Simulation summary

Calculations on C2H6Zn (P21/c, No. 14) (at 3 GPa) with r2SCAN+D3(BJ) yield a volume per atom of 8 Å3/atom. Experimentally, C2H6Zn (P21/c) at ambient pressure has a volume of 10.61 Å³/atom (150 K, diffraction).
Calculations on Mg2Y3Ga (P-3m1) with r²SCAN yield a volume per atom of 26 Å3/atom.
Calculations on Pt2Fe (I41/amd, No. 141) (no spin) with HSE06 yield a volume per atom of 14 Å3/atom.
With r²SCAN, we obtain for PdCoGe2Si2 (R-3m, No. 166) a volume per atom of 15 Å3/atom.
With OFR2, we obtain for KAgPtF6 (P312) (-2% biaxial strain in the (0001) plane) a volume per atom of 17 Å3/atom.
With HSE06, we obtain for Ni2AgIO6 (R3, No. 146) (remark: not the ground state) a volume per atom of 12 Å3/atom.
Calculations on AlGa6P6As (R3m, No. 160) (at 4 GPa) with GFN1-xTB (tight binding) yield a volume per atom of 21 Å3/atom.
Calculations on Ag3Cd (Pnma, No. 62) with PBEsol yield a volume per atom of 17 Å3/atom.
With MS0, we obtain for V5Mo (P-3m1) a volume per atom of 14 Å3/atom.
With PBEsol, we obtain for SnAgPd2 (P4/mmm, No. 123) a volume per atom of 16 Å3/atom.
Calculations on Co6MoTi (P-6m2, No. 187) (at 8 GPa) with PBEsol yield a volume per atom of 11 Å3/atom.
Calculations on GaNi8 (I4/mmm, No. 139) with HSEsol (remark: doubtful) yield a volume per atom of 11 Å3/atom.
Calculations on ordered Ca3Sn0.5Si0.5O (P4/mmm, No. 123) (-2.4% biaxial strain in the (110) plane) with SOGGA11 yield a volume per atom of 23 Å3/atom.
With PET-OMat-S (machine-learned potential), we obtain for Mn2U (Cmcm, No. 63) (remark: doubtful: it relaxed to a cell whose proportions differ from the given one's by over 8%) a volume per atom of 14 Å3/atom. When Mn2U (Fd-3m) is measured, the volume is 15.28 Å³/atom (diffraction).
Calculations on BiAuF6 (Fm-3m, No. 225) with LDA yield a volume per atom of 20 Å3/atom.
Calculations on VSi2 (Fm-3m, No. 225) with LDA (remark: doubtful) yield a volume per atom of 15 Å3/atom. Measurements on VSi2 (P6422) find a volume of 12.82 Å³/atom (diffraction).
With BEEF-vdW, we obtain for Fe2NbZr2 (Immm, No. 71) a volume per atom of 17 Å3/atom.
Calculations on La2Fe2SiGe3 (Pm) with r²SCAN yield a volume per atom of 19 Å3/atom.
Calculations on Al5As3Se3 (Pmm2) (at 1 GPa) with HSE06 yield a volume per atom of 24 Å3/atom.
Calculations on FeBr3 (R-3, No. 148) with r2SCAN+rVV10 yield a volume per atom of 27 Å3/atom.
With PET-MAD-S 1.6 (machine-learned potential), we obtain for La2BiAs (P4/mmm) (at 1 GPa) a volume per atom of 32 Å3/atom.
Calculations on OsBaGeO6 (P312, No. 149) with PBEsol yield a volume per atom of 14 Å3/atom.
With SevenNet-0 (machine-learned potential), we obtain for LaYTa2O8 (P2) a volume per atom of 13 Å3/atom.
Calculations on Tl4CdP4Se (R3m, No. 160) with PBEsol yield a volume per atom of 27 Å3/atom.